DFT results

According to SevenNet-0 (machine-learned potential), LiAg2O6 (space group No. 150) (remark: doubtful: it relaxed to a cell whose proportions differ from the given one's by over 8%) has a lowest optical phonon at the zone centre (negative if imaginary) of -138.0 cm⁻¹. At the rigid-ion Morse (force field) level, ordered Ge0.5Sn0.5O2 (space group No. 65) (-3% uniaxial strain parallel to [010]) shows a lowest optical phonon at the zone centre (negative if imaginary) of 182.3 cm⁻¹. According to vdW-DF-cx, MgGeO2 (space group No. 99) has a lowest optical phonon at the zone centre (negative if imaginary) of 96.46 cm⁻¹. At the r²SCAN level, YSc2N3 (space group No. 164) (-1% uniaxial strain parallel to [0001]) shows a lowest optical phonon at the zone centre (negative if imaginary) of 152.3 cm⁻¹. At the PET-OMAD-S+D3(BJ) (machine-learned potential) level, 1T-SnSe2 (space group P-3m1) (+2.4% biaxial strain in the (0001) plane) (remark: doubtful: it relaxed to a cell whose proportions differ from the given one's by over 8%) shows a lowest optical phonon at the zone centre (negative if imaginary) of 145.9 cm⁻¹. At the PET-OMat-S+D3(BJ) (machine-learned potential) level, ordered Mg0.5Cd0.5Te (space group No. 156) shows a lowest optical phonon at the zone centre (negative if imaginary) of 28.24 cm⁻¹. According to GGA-PBEsol, rocksalt MgS (space group No. 225) (-1.5% [001] uniaxial strain, lateral dimensions fixed) has a lowest optical phonon at the zone centre (negative if imaginary) of 241.6 cm⁻¹, a mean electronic relative permittivity of 5.480, a long-wavelength refractive index (mean over directions) of 2.341 and a birefringence (extraordinary less ordinary index) of -0.009. In experiments on unstrained MgS (B1, Fm-3m), the refractive index is 2.271 (at 589 nm). In experiments on unstrained MgS (rock-salt, Fm-3m), the electronic permittivity is 5.11. At the PET-OMat-S (machine-learned potential) level, ordered W0.5Mo0.5O3 (space group No. 123) shows a lowest optical phonon at the zone centre (negative if imaginary) of -314.8 cm⁻¹. According to GGA-PBEsol, alpha-AlF3 (space group No. 167) (applied [1-100]–[11-20] shear of +2.25%) has a lowest optical phonon at the zone centre (negative if imaginary) of 94.67 cm⁻¹, a mean electronic relative permittivity of 1.980 and a long-wavelength refractive index (mean over directions) of 1.407. Measurements on unstrained AlF3 (R-3c) find a refractive index of 1.38 (average index). At the PET-OMat-S+D3(BJ) (machine-learned potential) level, In2SeS (space group P-6m2) shows a lowest optical phonon at the zone centre (negative if imaginary) of 18.60 cm⁻¹. According to PET-OMAD-S+D3(BJ) (machine-learned potential), ordered CdSe0.5Te0.5 (space group No. 115) (biaxial ε_∥ = -1.6%, (001) plane) has a lowest optical phonon at the zone centre (negative if imaginary) of 26.79 cm⁻¹. According to PET-OMAD-S (machine-learned potential), GeBi2Se2Te2 (space group No. 44) has a lowest optical phonon at the zone centre (negative if imaginary) of -96.47 cm⁻¹. At the CHGNet 0.3.0 (machine-learned potential) level, NaSbTe2 (space group No. 166) (+2.4% uniaxial strain parallel to [0001]) shows a lowest optical phonon at the zone centre (negative if imaginary) of 36.96 cm⁻¹. At the DFT-LDA level, wurtzite InSb shows a lowest optical phonon at the zone centre (negative if imaginary) of 29.49 cm⁻¹. At the GGA-PBE level, La2Pb (space group No. 194) shows a lowest optical phonon at the zone centre (negative if imaginary) of 20.62 cm⁻¹. At the GGA-PBEsol level, AgCl (space group No. 186) shows a lowest optical phonon at the zone centre (negative if imaginary) of 15.36 cm⁻¹. According to MACE-MPA-0 (machine-learned potential), CdCuGa4O8 (space group No. 216) has a lowest optical phonon at the zone centre (negative if imaginary) of 112.6 cm⁻¹. At the GGA-PBEsol level, bütschliite K2CaC2O6 (biaxial ε_∥ = -1%, (10-10) plane) shows a lowest optical phonon at the zone centre (negative if imaginary) of 63.28 cm⁻¹, a mean electronic relative permittivity of 2.630 and a long-wavelength refractive index (mean over directions) of 1.622. When unstrained K2CaC2O6 (R-3m) is measured, the refractive index is 1.453 (at 589 nm, along c). According to MACE-MPA-0 (machine-learned potential), ordered Sn0.25Si0.75O2 (space group No. 81) has a lowest optical phonon at the zone centre (negative if imaginary) of 17.02 cm⁻¹. According to GGA-PBE, ordered Sc0.5Al0.5N (space group No. 123) (biaxial ε_∥ = -1%, (001) plane) has a lowest optical phonon at the zone centre (negative if imaginary) of 49.58 cm⁻¹. At the r²SCAN level, a 2D sheet of SnSeTe (biaxial in-plane strain ε = +1.2%) shows a lowest optical phonon at the zone centre (negative if imaginary) of 86.45 cm⁻¹. At the PET-OMAD-S (machine-learned potential) level, Ge5Si (space group Imm2) (+1.5% biaxial strain in the (001) plane, other dimensions held) shows a lowest optical phonon at the zone centre (negative if imaginary) of 78.73 cm⁻¹. According to PET-OMAD-S (machine-learned potential), In2GaAl2Sb5 (space group Cm) has a lowest optical phonon at the zone centre (negative if imaginary) of 39.20 cm⁻¹. At the MACE-MPA-0 (machine-learned potential) level, CoCu2Al2 (space group No. 44) shows a lowest optical phonon at the zone centre (negative if imaginary) of 109.7 cm⁻¹.